DFT results

GW (G0W0@r2SCAN) run on NaCl-type CdS finished: calculated E_gap = 1.23 eV [measured: CdS (P63mc): band gap 2.4 eV (295 K)]
HSE06 run on Bi₂O₃ [R3̄c] finished: calculated minimum direct band gap = 3.846 eV [measured: Bi2O3 (β, tetragonal, P-421c): band gap 2.58 eV]
HISS run on ordered Sr₁.₅Ca₀.₅Pt₂Ga [C2] finished: calculated E_gap = 0.00 eV
LAK run on InAlP2 [I-42d], +1.5% biaxial strain in the (001) plane finished: V/N = 23.8 Å3/atom
PET-OMat-S (machine-learned potential) run on ordered Ti₂BiSb₂.₅As₀.₅ [Amm2], under biaxial strain of -1.2% in the (010) plane (remark: without LO-TO splitting) finished: maximum zone-center phonon frequency (no LO-TO splitting) = 267 1/cm
WC run on NiPdPt₈ [P4/m], under biaxial strain of +1.6% in the (001) plane finished: net magnetization = 0.16 Bohr magnetons per atom
LDA run on Ag₂LaSb₂Sr [P3̄m1] finished: density of states N(E) averaged over approximately E_F ± 0.2 eV = 0.392 states/eV per atom
SG4 run on Ag₅Pd [P6̄2m], in the Ag₅In lattice finished: calculated E_gap = 0.00 eV
B1WC run on KO₂Sc [P4/nmm] finished: calculated minimum direct band gap = 5.128 eV
HSE06 run on CGe₂Si₂ [R3m], under biaxial strain of -1.2% in the (0001) plane finished: V/N = 16.5 Å3/atom
r2SCAN run on CaNbP [P4/nmm] finished: density of states N(E) averaged over approximately E_F ± 0.2 eV = 0.741 states/eV per atom, free-carrier plasma energy averaged over all directions = 3.242 eV, intraband plasma frequency ω_p (E ∥ ab) = 3.595 eV, bare c-axis plasma frequency ω_p,c = 2.385 eV, directionally averaged resistivity–mean free path product = 18.38 10⁻¹⁶ Ω m², resistivity–mean free path product in the basal plane = 16.24 10⁻¹⁶ Ω m²
LDA run on β-N₄Si₃ [P6₃/m] finished: calculated E_gap = 4.15 eV [measured: N4Si3 (amorphous): band gap 5.0 eV (approximate value)]
LDA+U run on pyrochlore Lu₂O₇V₂ [Fd3̄m], under 12 GPa pressure finished: net magnetization = 0.18 Bohr magnetons per atom [measured: Lu2O7V2 (Fd-3m): net moment 0.176 μB/atom (at 5 K, by magnetisation measurements, on a polycrystal)]
HSE06 run on Cs3LiMoWO8 [P3m1] finished: lowest optical phonon frequency at Γ (imaginary shown as negative) = 21.56 1/cm
PBEsol run on Cu₃Zr [P6₃/mmc] finished: enthalpy of formation = -0.09 eV atom⁻¹
r2SCAN run on Ni₅Sc [F4̄3m], under biaxial strain of +0.8% in the (111) plane finished: lattice parameter a = 6.633 Å, ρ = 7.704 g/cm^3, avg. NN distance r_NN = 2.455 Å, shortest bond length from Sc to its first coordination sphere = 2.742 Å, distance from Sc to its farthest first-shell neighbor = 2.880 Å, lattice strain perpendicular to the (111) planes = -0.613 %
SCAN run on Zr2PdSb3 [P-4m2] finished: V/N = 22.1 Å3/atom
r2SCAN run on GeSn₂Te₃ [P3̄m1] (remark: doubtful: the gap is so narrow that the bands may be crossed or inverted) finished: calculated E_gap = 0.14 eV
r2SCAN run on Ag₈Cr [I4/mmm] finished: ρ = 9.807 g/cm^3, avg. NN distance r_NN = 2.886 Å, lattice parameter a = 8.694 Å, cell length c = 4.099 Å, mean bond length between the Ag site and its 12 nearest neighbours = 2.899 Å
r2SCAN run on InO₄ScZn [Imma] (remark: doubtful) finished: reciprocal of the direction-averaged inverse hole effective mass = 3.399 m0
HISS+SOC run on ordered In₀.₅Ga₀.₅As₀.₅Sb₀.₅ [P4mm], under biaxial strain of -0.75% in the (001) plane finished: V/N = 25.4 Å3/atom
LDA run on Ti2SbP [P63/mmc] finished: density of states N(E) averaged over approximately E_F ± 0.2 eV = 0.344 states/eV per atom
AM05 run on S₄Se₄Sn₂WZr [P1̄] finished: calculated E_gap = 0.00 eV
r2SCAN run on Cu₇Ge [Fm3̄m] finished: enthalpy of formation = 0.01 eV atom⁻¹